1. Rb4U3PuO12 (I4/mmm): r2SCAN+U mean atomic volume 16.3 Å³ per atom
2. CuAu6Al2 (Fmmm): r2SCAN mean atomic volume 16.1 Å³ per atom
3. Mg4TaPd15 (P4/mmm): r2SCAN mean atomic volume 15.2 Å³ per atom
4. LiEuAsS3 (P21/c): r2SCAN mean atomic volume 21.6 Å³ per atom; vs expt.: volume = 21.55 Å³/atom (100 K, diffraction)
5. BaCa2OsO6(O2) (P-1): r2SCAN mean atomic volume 13.1 Å³ per atom
6. Mg3Pd3In (R-3m): r2SCAN mean atomic volume 18.1 Å³ per atom
7. Na2Li2P2S6 (C2/m): r2SCAN mean atomic volume 21.2 Å³ per atom
8. C9H10N2 (P21): r2SCAN+rVV10 mean atomic volume 8.9 Å³ per atom; vs expt.: volume = 9.33 Å³/atom (153 K, diffraction)
9. K2Ni2CoO6 (C2/m): r2SCAN+U mean atomic volume 12.1 Å³ per atom
10. YRh12B6 (R-3m): r2SCAN mean atomic volume 12.5 Å³ per atom
11. La6In2NF (Fm-3m): r2SCAN+rVV10 mean atomic volume 26.6 Å³ per atom
12. Na4CuAuAs2 (C2/m): r2SCAN mean atomic volume 21.4 Å³ per atom